PBEsol run on Cr2Rh5 [No. 15] finished: theoretical band-gap energy = 0.00 eV
HSEsol run on MnCo4Ni4, (100) film, about 11 Å thick (on the ordered crystal's own axes), with Pd for the outermost Ni finished: theoretical band-gap energy = 0.00 eV
HSEsol run on InTaO4 [C2/m], (001) surface, 13.2 Å film finished: theoretical band-gap energy = 3.91 eV
PBEsol run on Sc5CN4 [No. 87], (001) slab, 9.0 Å thick finished: theoretical band-gap energy = 0.00 eV
r²SCAN run on Zr2IrPtSi2 [No. 31], (100) slab, 3.9 Å thick finished: theoretical band-gap energy = 0.00 eV
HSE06 run on Fe3Al2 [No. 43], (010) slab, 9.2 Å thick finished: theoretical band-gap energy = 0.00 eV
r²SCAN run on Zr5Mo [No. 123], (101) slab, 6.4 Å thick finished: theoretical band-gap energy = 0.00 eV
HSEsol run on InAl4As3Sb2 [No. 5], (100) slab, 4.7 Å thick finished: theoretical band-gap energy = 0.41 eV
HSE06 run on LiYS2 [No. 141], (110) slab, 9.5 Å thick finished: theoretical band-gap energy = 2.67 eV
HSEsol run on Hf4RuZn3 [P4/mmm] finished: theoretical band-gap energy = 0.00 eV
HISS+SOC run on Ge3C2 [Imm2], (110) surface, 8.1 Å film finished: theoretical band-gap energy = 0.59 eV
HSE06+D3(BJ) run on α-triniobium octabromide, two-dimensional (2D) nanosheet, 2 layers thick finished: theoretical band-gap energy = 0.00 eV; vs experimental value: bulk Nb3Br8 (layer-dimerized low-temperature phase, R-3m): optical gap = 0.37 eV (single crystal, FTIR transmission spectroscopy)
vdW-DF-cx run on Na2IrO4 [No. 12], (001) slab, 5.2 Å thick finished: theoretical band-gap energy = 0.00 eV
HSE06 run on ScGeSe3 [No. 36], two-dimensional (2D) nanosheet, 2 layers thick finished: theoretical band-gap energy = 0.00 eV
HSE12 run on EuAl2Ge2 [No. 164], (11-20) slab, 8.4 Å thick (remark: doubtful) finished: theoretical band-gap energy = 0.45 eV
BEEF-vdW run on Co2PtNi8 [C2/m] finished: theoretical band-gap energy = 0.00 eV